DFT results

When the (10-16) surface of Fe7Co2 (P-3m1) is calculated with r2SCAN meta-GGA, the specific surface energy is 2.79 J/m2.

When La3Ni2In7 (Cmmm) is calculated with derived from VASP (r2SCAN) and from the RPA on formation and cohesion (on r2SCAN's orbitals), the absolute deviation of the functional's formation energy E_f from the RPA value is 0.07 eV/atom.

We ran r2SCAN meta-GGA on monoclinic Ga2Ge2O7 (P2_1/c) and found that its electronic contribution to the dielectric constant from r2SCAN is 3.37.

We ran r2SCAN+rVV10 on orthorhombic MnHf8Te6 (Pmmn) and found that its calculated bandgap energy is 0.00 eV.

When tetragonal Cs3YF6 (I4/mmm) is calculated with r2SCAN meta-GGA, the calculated bandgap energy is 6.09 eV.

We ran r2SCAN meta-GGA on cubic Sc4Ir7Si6 (Im-3m) and found that its magnetization M is 0.00 μ_B/atom.

We ran AFQMC on the volume (with the RPA's size correction and r2SCAN's curve) on hexagonal ScAlCO (P6_3mc) and found that its B_AFQMC is 190 GPa and its AFQMC equilibrium volume is 11.60 Å^3/atom. In the lab, ScAlCO (R-3m) shows a volume of 11.55 Å³/atom (293 K, diffraction).

When cubic In2Ir2O7 (Fd-3m) is calculated with r2SCAN meta-GGA, the K0 is 217 GPa.